{"compound": "Ga2O3", "space_group": "R3m", "system": "on the lattice of Al2O3", "method": "GW (G₀W₀@PBE)", "calculated lowest direct band-gap energy E_dir [eV]": 5.020, "experimental value": "unstrained Ga2O3 (β, C2/m): smallest direct gap 4.9 eV (ARPES)"}
{"compound": "zinc-blende AlSb", "method": "GW (G₀W₀@PBE)", "calculated lowest direct band-gap energy E_dir [eV]": 2.461, "experimental value": "smallest direct gap 2.3 eV"}
{"compound": "AlGaSe3", "space_group": "#155", "method": "LDA", "remark": "doubtful: the gap is so narrow that the bands may be crossed or inverted", "calculated lowest direct band-gap energy E_dir [eV]": 0.220}
{"compound": "ScGaO3", "space_group": "R3c", "system": "on the lattice of ScAlO3", "method": "vdW-DF-C09", "calculated lowest direct band-gap energy E_dir [eV]": 4.672}
{"compound": "hexagonal diamond Si", "space_group": "#194", "system": "+3.6% biaxial strain in (0001), no Poisson relaxation", "method": "GW (G₀W₀@LDA)", "calculated lowest direct band-gap energy E_dir [eV]": 1.022, "experimental value": "unstrained Si (phase not stated): smallest direct gap 3.4 eV (4.2 K, at the Γ point)"}
{"compound": "SnSi7", "space_group": "#6", "system": "-1.5% equibiaxial strain in (001)", "method": "PBE", "calculated lowest direct band-gap energy E_dir [eV]": 0.244}
{"compound": "Al3InP4", "space_group": "#38", "system": "+0.75% strain applied along the [100] axis", "method": "r2SCAN+rVV10", "calculated lowest direct band-gap energy E_dir [eV]": 1.808}
{"compound": "Si3Ge5", "space_group": "#215", "system": "+0.5% equibiaxial strain in (001)", "method": "vdW-DF-cx", "remark": "doubtful: the gap is so narrow that the bands may be crossed or inverted", "calculated lowest direct band-gap energy E_dir [eV]": 0.465}
{"compound": "wurtzite SiC", "method": "r2SCAN", "calculated lowest direct band-gap energy E_dir [eV]": 4.476, "experimental value": "SiC (3C, F-43m): smallest direct gap 6.0 eV (298 K)"}
{"compound": "rock-salt NaBr", "system": "+2.4% equibiaxial strain in (001)", "method": "GW (G₀W₀@LDA)", "calculated lowest direct band-gap energy E_dir [eV]": 6.382, "experimental value": "unstrained NaBr (Fm-3m): band gap 7.4 eV"}
{"compound": "MgSn2ZnO4", "space_group": "#99", "method": "PBE+D3(BJ)", "calculated lowest direct band-gap energy E_dir [eV]": 1.523}
{"compound": "Pb3ZrTi2O9", "space_group": "P4mm", "system": "-1.5% biaxial strain in the (001) plane", "method": "PBE", "calculated lowest direct band-gap energy E_dir [eV]": 2.215}
{"compound": "Ba2BiSbO6", "space_group": "#225", "method": "HSE06@PBE", "calculated lowest direct band-gap energy E_dir [eV]": 4.003}
{"compound": "GeSiC2", "space_group": "#156", "method": "LDA", "calculated lowest direct band-gap energy E_dir [eV]": 3.575}
{"compound": "Y2O3", "space_group": "#60", "system": "constrained to the In2O3 lattice", "method": "PBEsol", "calculated lowest direct band-gap energy E_dir [eV]": 4.430, "experimental value": "unstrained Y2O3 (bixbyite, Ia-3): band gap 5.5 eV"}
{"compound": "Ge2Sc2Te5", "space_group": "P-3m1", "system": "+1.5% uniaxial strain along [0001]", "method": "B3LYP", "calculated lowest direct band-gap energy E_dir [eV]": 1.607}
{"compound": "zinc-blende GaAs", "method": "WC", "remark": "doubtful: the gap is so narrow that the bands may be crossed or inverted", "calculated lowest direct band-gap energy E_dir [eV]": 0.020, "experimental value": "band gap 1.4 eV (cubic, 298 K)"}
{"compound": "GeSi7", "space_group": "Pmm2", "method": "LDA", "calculated lowest direct band-gap energy E_dir [eV]": 0.606}
{"compound": "GaN", "space_group": "#194", "system": "at 3 gigapascals", "method": "r2SCAN+rVV10", "calculated lowest direct band-gap energy E_dir [eV]": 2.020, "experimental value": "GaN (wurtzite, P63mc) at ambient pressure: band gap 3.4 eV (at Γ)"}
{"compound": "B4 ZnO", "system": "uniaxial strain ∥ [0001]: +2%, transverse dimensions constant", "method": "PBE0@PBE", "calculated lowest direct band-gap energy E_dir [eV]": 3.084, "experimental value": "unstrained ZnO (wurtzite, P63mc): band gap 3.37 eV (bulk)"}
{"compound": "CsAlS2", "space_group": "#227", "method": "WC", "calculated lowest direct band-gap energy E_dir [eV]": 1.842}
{"compound": "W2MoS3Se3", "system": "sheet", "method": "PBEsol", "calculated lowest direct band-gap energy E_dir [eV]": 1.608}
{"compound": "Ge3Si3N8", "space_group": "#9", "system": "+2% equibiaxial strain in (100)", "method": "HSE06@PBE", "calculated lowest direct band-gap energy E_dir [eV]": 4.433}
{"compound": "Mg3CdO4", "space_group": "#221", "system": "+2% biaxial strain in (001), no Poisson relaxation", "method": "PBEsol", "calculated lowest direct band-gap energy E_dir [eV]": 2.682}
{"compound": "GeBrI", "system": "2D sheet", "method": "HSE06@PBE", "calculated lowest direct band-gap energy E_dir [eV]": 3.510}
{"compound": "tetragonal YOCl", "method": "PBEsol", "calculated lowest direct band-gap energy E_dir [eV]": 5.098}
{"compound": "SiGe", "space_group": "#194", "system": "-2.4% strain applied along the [11-20] axis", "method": "PBEsol", "remark": "doubtful: the gap is so narrow that the bands may be crossed or inverted", "calculated lowest direct band-gap energy E_dir [eV]": 0.596}
{"compound": "Ga4As3P", "space_group": "Cm", "system": "-1% biaxial strain in the (001) plane", "method": "PBEsol", "calculated lowest direct band-gap energy E_dir [eV]": 0.705, "experimental value": "Ga4As3P (alloy, F-43m): band gap 1.72 eV (film, photoluminescence)"}
{"compound": "HfGeZrTiO8", "space_group": "#82", "system": "+2.4% biaxial strain in (001), no Poisson relaxation", "method": "GLLB-SC", "calculated lowest direct band-gap energy E_dir [eV]": 5.487}
{"compound": "SnO2", "space_group": "#154", "system": "constrained to the TiO2 lattice", "method": "HSE06", "calculated lowest direct band-gap energy E_dir [eV]": 3.636, "experimental value": "unstrained SnO2 (rutile, P42/mnm): band gap 3.8 eV (powder, UV-vis-NIR diffuse reflectance)"}
{"compound": "KNaMg2As2", "space_group": "#99", "system": "+3% biaxial strain in (100), no Poisson relaxation", "method": "PBE", "calculated lowest direct band-gap energy E_dir [eV]": 0.668}
{"compound": "InS", "space_group": "#194", "method": "GW (G₀W₀@PBE)", "calculated lowest direct band-gap energy E_dir [eV]": 1.479, "experimental value": "InS (Pnnm): smallest direct gap 2.45 eV (single crystal, 290 K, electroreflectance)"}